HSE03 gives perovskite sodium metaantimonate in Pnma (Pna2_1 starting structure) a theoretical band gap of 2.73 eV. In the lab, NaSbO3 (ilmenite, R-3) shows a band gap of 3.6 eV.
MACE-MPA-0 (machine-learned potential) gives potassium tantalum bismuth oxide (K2TaBiO6) in Fm-3m a lowest optical phonon at the zone centre (negative if imaginary) of 88.89 cm⁻¹.
GLLB-SC gives willemite-II trisilicon tetranitride (uniaxial strain ∥ [111]: +1.5%) a theoretical smallest direct gap of 6.904 eV. When unstrained Si3N4 (γ, spinel, Fd-3m) is measured, the band gap is 5.05 eV.
GGA-PBEsol gives ordered Ge0.25Si0.75 in Cmcm (uniaxial strain ∥ [001]: +3%) an energy relative to the unstrained cell of 8.317 meV/atom and a uniaxial stress, positive in tension of 4.234 GPa.
PW91 gives ordered Hf0.75Zr0.25O2 in Cmmm (remark: doubtful: it includes the strain energy of another functional's geometry) a formation energy of -3.61 eV per atom.
GGA-PBEsol gives titanium(III) nitride (TiN) a density of states within about 0.2 eV of the Fermi level of 0.401 states/eV per atom and a mean Fermi velocity of 7.377 10⁵ m/s.
GGA-PBEsol gives 21R-SiC in R3m (+0.8% biaxial strain in the (0001) plane) an electron effective mass of 0.44 electron masses. Measurements on unstrained SiC (alpha, wurtzite, P63mc) find an electron mass of 0.6 m_e (300 K).
PBE+D3 gives SbSn2 in P2 (on the lattice of PbSn2) (remark: doubtful) a density of states within about 0.4 eV of the Fermi level of 0.552 states/eV per atom.
MS2 predicts that molybdenum tin sulfide (Mo6SnS8) in R-3 (remark: doubtful) has a density of states within about 0.4 eV of the Fermi level of 0.461 states/eV per atom.
SevenNet-l3i5 (machine-learned potential) gives Ba2SbTaO6 in Fm-3m a volume of 15.9 Å³ per atom.
PET-OMat-S (machine-learned potential) predicts that hafnium tungsten vanadium carbide (HfWVC3) in P-3m1 (P-3m1 ordering, 33% unlike pairs) has a bulk modulus of 288 GPa.
rVV10 gives SnGe in P63mc (remark: doubtful) a density of states within about 0.2 eV of the Fermi level of 0.049 states/eV per atom.
MACE-MPA-0 (machine-learned potential) predicts that Ti2AgZn in P4/mmm has a bulk modulus of 117 GPa.
MACE-MPA-0 (machine-learned potential) gives titanium(III) phosphide (TiP) in P-6m2 a volume of 15.5 Å³ per atom.
RPBE predicts that magnesium germanium nitride (MgGeN2) in P3m1 (remark: doubtful: the gap is so narrow that the bands may be crossed or inverted) has a theoretical band gap of 0.11 eV. Measurements on MgGeN2 (Pna21) find a band gap of 4.28 eV (film, optical transmittance).
GGA-PBE predicts that PbGe3 in Cmcm has a shear modulus (Hill average) of 25.37 GPa, a Young's modulus (Hill average) of 63.97 GPa, a Poisson's ratio (Hill average) of 0.261, a longitudinal speed of sound in a polycrystal of 3.553 km/s, a transverse speed of sound in a polycrystal of 2.022 km/s and an elastic Debye temperature of 219.2 K.